Calculated properties

GeSi₂N₄ (space group R3m) was studied in TPSS, where its cell volume per atom equals 8.9 Å³ per atom.

ordered Sc₀.₅Al₀.₅N (space group P3̄m1) was studied in PET-OMat-S (machine-learned potential), where its cell volume per atom equals 10.0 Å³ per atom.

Within PET-OMat-S (machine-learned potential), ZrTi4N5 (space group R-3m) (+1.6% biaxial strain in the (10-10) plane) is found to have a cell volume per atom of 10.3 Å³ per atom.

Within PET-MAD-S 1.6 (machine-learned potential), Ga3Al3P5As (space group Pmm2) (-0.5% uniaxial strain along [100]) is found to have a cell volume per atom of 20.7 Å³ per atom.

Cs₂HgGeCl₆ (space group Amm2) (-0.75% uniaxial strain parallel to [001]) was studied in DFT-PBEsol, where its cell volume per atom equals 29.2 Å³ per atom.

Within revTPSS, SnPbGe₂ (space group R3m) (+1% uniaxial strain parallel to [0001]) is found to have a cell volume per atom of 30.7 Å³ per atom.

Tl₃BiCl₆ (space group Fm3̄m) was studied in DFT (LDA), where its cell volume per atom equals 33.1 Å³ per atom.

GeBi4Te7 (space group P-3m1) was studied in rev-vdW-DF2, where its cell volume per atom equals 33.3 Å³ per atom.

titanium disulfide (space group P3̄m1) was studied in DFT (LDA), where its cell volume per atom equals 17.4 Å³ per atom. As measured, TiS2 (P-3m1) has a volume of 18.96 Å³/atom (diffraction).

SnPbO3 (space group Pm-3m) was studied in MACE-MPA-0 (machine-learned potential), where its cell volume per atom equals 15.5 Å³ per atom. Experimentally, SnPbO3 (Fd-3m) has a volume of 15.39 Å³/atom (diffraction).

Within PET-OMat-S+D3(BJ) (machine-learned potential), tin monoxide (space group Pmn2₁) (+0.5% uniaxial strain parallel to [001]) is found to have a cell volume per atom of 18.1 Å³ per atom. Measurements on unstrained SnO (P4/nmm) find a volume of 17.48 Å³/atom (diffraction).

Within DFT-PBEsol, LiLaV2O7 (space group I-4m2) (+3% uniaxial strain along [110]) is found to have a cell volume per atom of 11.7 Å³ per atom.

In₃P₂As (space group P3m1) was studied in r2SCAN+D3(BJ), where its cell volume per atom equals 26.2 Å³ per atom.

Within MACE-MPA-0 (machine-learned potential), Ga₅AlP₅As (space group Cm) (under 0.5 GPa) is found to have a cell volume per atom of 21.1 Å³ per atom.

Within PBE+D3(BJ), wurtzite aluminum antimonide is found to have a cell volume per atom of 29.0 Å³ per atom. Measurements on AlSb (F-43m) find a volume of 28.86 Å³/atom (diffraction).

Within DFT (r2SCAN), FeNi₂ (space group I4/mmm) (+2.4% biaxial strain parallel to (001)) is found to have a cell volume per atom of 11.2 Å³ per atom.